First-principles data

N4 Sc2 Ti1 Y1 [I4/mmm] / r2SCAN / volume: 12 Å³/atom
Cr9 K2 Pd1 S16 [P-1] / r2SCAN / volume: 19 Å³/atom
CsSiI3 [R3m] / r2SCAN / volume: 43 Å³/atom
Co(BF4)F3 [Cmm2] / r2SCAN+U / volume: 14 Å³/atom
As1 Cr1 Rh1 [P-62m] / PBE / volume: 15 Å³/atom; vs measured: volume = 14.58 Å³/atom (diffraction)
FeRuO4 [P2/c] / r2SCAN / volume: 10 Å³/atom
F6 K1 Mo2 Rb1 [I4/mmm] / r2SCAN+U / volume: 18 Å³/atom
Bi2 Ni3 S2 [Imma], spin polarization neglected / r2SCAN / volume: 18 Å³/atom; vs measured: Bi2 Ni3 S2 (C2/m): volume = 18.28 Å³/atom (diffraction)
BaTiWO6 [P312] / r2SCAN / volume: 15 Å³/atom
Cl7 Ga1 Pb2 [P2_1/m] / r2SCAN+rVV10 / volume: 29 Å³/atom
Mn2 P2 Sr1 [I4/mmm] / r2SCAN / volume: 20 Å³/atom
Al1 N5 Ti3 [Cm] / r2SCAN / volume: 10 Å³/atom